| formula | symmetry | system | functional | remark | calculated minimum vertical band gap [eV] | measured |
|---|---|---|---|---|---|---|
| ZrGeO4 | Cmmm | -2.25% uniaxial strain along [100] | HSE06 | - | 3.188 | - |
| CaB2SiO6 | No. 148 | biaxially strained by +2% in the (11-20) plane, cell otherwise fixed | RS-DDH | - | 9.433 | - |
| Ga2NP | Pmm2 | - | SCAN0 | - | 1.033 | - |
| ordered CuIn0.5Al0.5Te2 | No. 121 | - | LDA | - | 0.199 | - |
| barium calcium bromide (BaCa2Br6) | No. 162 | +2.4% [0001] uniaxial strain | DD-RSH-CAM | - | 7.690 | - |
| lithium thallium aluminum selenide (Li2TlAlSe4) | No. 82 | - | r2SCAN | - | 1.916 | - |
| ordered Ga0.25Al0.75N | No. 115 | (001) plane strained biaxially by -2.4% | sX-LDA | - | 4.425 | Ga0.25Al0.75N (alloy, wurtzite, P63mc): band gap = 5.25 eV (film, 300 K, deep-UV photoluminescence) |
| LiBSnO4 | No. 82 | - | HSE06 | - | 5.035 | - |
| sodium beryllium arsenide (NaBeAs) | No. 194 | - | r2SCAN | - | 1.977 | - |
| ordered Mg0.2Cd0.8S0.4Se0.6 | No. 160 | cell parameters taken from MgZn4S2Se3 | HSE06 | - | 1.969 | - |
| Sn3ZnSSe3 | No. 160 | - | vdW-DF2 | doubtful: it relaxed to a cell whose proportions differ from the given one's by over 8% | 0.334 | - |
| Al6P5As | No. 25 | cell parameters taken from Ga6P5As | HSE06 | - | 2.110 | - |
| yttrium silver telluride (YAgTe2) | No. 113 | - | evGW0@r2SCAN | - | 1.692 | - |
| AgIrS2 | R3m | on the lattice of KIrS2 | HSE06 | - | 1.306 | - |
| ordered HfSn0.5Ge0.5O4 | No. 21 | - | HSE06 | - | 4.845 | - |
| MgGeO3 | No. 12 | - | evGW@r2SCAN | - | 6.483 | MgGeO3 (Pbca): optical gap = 5.68 eV (polycrystal, 295 K, diffuse reflectance) |
| barium magnesium antimonide (BaMg2Sb2) | No. 164 | - | DD-RSH-CAM | - | 1.989 | - |
| 3R-AgGaO2 | - | -3% strain along [0001], no Poisson relaxation | PBEsol | - | 2.233 | unstrained AgGaO2 (Pna21): band gap = 2.19 eV (powder) |
| ordered Ga0.6Al0.4P0.2As0.8 | No. 160 | cell parameters taken from In3Al2PAs4 | HSE06 | - | 0.883 | - |
| Rb2ZnCl2Br2 | No. 139 | - | SCAN+rVV10 | - | 3.484 | - |
| CaZn3SSe3 | No. 156 | - | HSE06 | - | 2.497 | - |
| SrSbNO2 | No. 46 | - | DD-RSH-CAM+SOC | - | 2.018 | - |
| 3R-AgAlO2 | - | (10-10) plane strained biaxially by -0.75% | GW (G₀W₀@HSE06) | - | 4.064 | - |
| CaClI | No. 12 | P = 1 GPa | EV93 | - | 4.519 | - |